First-principles data

Compound & Space group & System & Functional & Remark & Net magnetic moment [μB per atom] & experimental value \\
\hline
NaVO$_2$ & C2/m, #12 & - & AM05 & - & 0.00 & - \\
PbRuO$_3$ & Pm$\bar{3}$m, #221 & - & DFT (r2SCAN) & - & 0.43 & - \\
antiperovskite Fe$_3$ZnC & - & (001) biaxial strain, ε = -0.8% & DFT-PBEsol & - & 0.81 & - \\
MoFeCo$_3$Cu$_3$ & P$\bar{4}$m2, #115 & - & DFT (LDA) & - & 0.51 & - \\
Cr$_2$PbGeI$_2$ & - & two-dimensional crystal & DFT-PBE & - & 1.36 & - \\
ZnCrFeO$_4$ & Imma, #74 & - & PBE+U & - & 0.29 & - \\
L12 Ni$_3$Fe & Pm$\bar{3}$m, #221 & - & SCAN & - & 1.32 & saturation moment per atom = 1.183 μB (magnetic induction) \\
Ti11VO24 & Pmm2 & - & DFT (r2SCAN) & - & 0.03 & - \\
Sb$_2$FeAlO$_6$ & C2/m, #12 & - & PW91 & doubtful & 0.38 & - \\
InSbNi2O6 & R3 & -2% biaxial strain in the (0001) plane & DFT-PBEsol & - & 0.00 & - \\
Cs$_4$RuPtF$_{12}$ & P$\bar{3}$m1, #164 & - & DFT-PBE & - & 0.11 & - \\
V$_4$AlC$_3$ MAX phase & - & - & DFT-PBE & - & 0.00 & - \\
H2PbFe2As2O10 & C2/m & -3% biaxial strain in the (100) plane & WC & - & 0.51 & - \\
ferrite (Fe) & - & - & PW91 & - & 2.16 & saturation moment per atom = 2.219 μB (bcc) \\
TiPtSe$_2$Te$_2$ & P$\bar{3}$m1, #164 & at 4 GPa & DFT (LDA) & - & 0.00 & - \\
KNiCrF$_6$ & Imma, #74 & - & DFT (r2SCAN) & - & 0.00 & - \\
Hf$_2$Nb$_2$CrN$_5$ & I4/mmm, #139 & - & DFT-PBEsol & - & 0.22 & - \\
MnPt$_2$CoB$_2$ & Cm, #8 & (001) biaxial strain, ε = +3.6% & DFT-PBEsol & - & 0.68 & - \\
Co$_2$CuIn & P3m1, #156 & - & LAK & - & 0.96 & - \\
FeZnSSe & Cm, #8 & (001) biaxial strain, ε = +0.8% & DFT-PBE & - & 0.00 & - \\
Mn5In3O14 & P31m & - & DFT (r2SCAN) & - & 0.73 & - \\
MnP-type FeAs & - & (010) biaxial strain, ε = -1.2% & DFT (r2SCAN) & - & 0.00 & - \\
Na$_2$MgMn$_3$O$_8$ & R$\bar{3}$m, #166 & - & HSEsol & - & 0.64 & - \\
Pr2CuO4 & I4/mmm & - & DFT (r2SCAN) & 4f moments left out & 0.01 & - \\